Simulation summary

crystal  space group  system  functional  remark  average volume per atom [Å³/atom]  measured
rhombohedral AgPSi  R3m  -  DFT (r2SCAN)  -  20.6  -
trigonal Al2CaO8Si2  P-3  -  DFT (LDA)  -  12.5  Al2CaO8Si2 (P-1): volume 12.87 Å³/atom (diffraction)
hexagonal SiSrZn  P6_3/mmc  -  DFT (r2SCAN)  -  23.8  -
trigonal MoS8TiW2  P3m1  -  r²SCAN+rVV10  -  18.4  -
monoclinic Co3NiRh2  C2/m  +2% [001] uniaxial strain  DFT (PBEsol)  -  11.7  -
monoclinic BaBr2O2PbZn  Cm  -  r²SCAN+rVV10  -  22.8  -
Al4NSb3  I-42m  +4.5% uniaxial strain along [110]  DFT (LDA)  -  22.5  -
orthorhombic AlAsIn4N4  Imm2  -  DFT (r2SCAN)  -  16.6  -
MoCuPt  I4mm  -  OFR2  -  13.9  -
monoclinic AgBS2  C2/c  (001)-plane biaxial strain: -1%  r²SCAN+D3(BJ)  doubtful: it relaxed to a cell whose proportions differ from the given one's by over 8%  18.3  -
tetragonal AlKSe2  I-42d  -  PET-OMAD-S+D3(BJ) (machine-learned potential)  -  26.3  -
W2MoSi  P42/mmc  -  DFT (r2SCAN)  -  14.7  -
rhombohedral Al4InP4Sb  R3m  -  DFT (r2SCAN)  -  23.2  -
orthorhombic GeO  Imm2  -  rVV10  -  19.8  -
hexagonal KSe  P6_3/mmc  -  DFT (PBEsol)  -  32.9  -
chalcopyrite AgAlS2  -  -  B1WC  -  20.6  volume 20.80 Å³/atom (diffraction)